Computed values

| Crystal | Symmetry | Case | Theory | Result | measured |
|---|---|---|---|---|---|
| zinc-blende InSb | - | uniaxially strained by +0.5% along [001] | CHGNet 0.3.0 (machine-learned potential) | cell volume per atom 36.7 Å³/atom | unstrained InSb (F-43m): volume = 33.98 Å³/atom (diffraction) |
| Al3P2As | I-4m2 | - | WC | enthalpy of formation -0.55 eV per atom | - |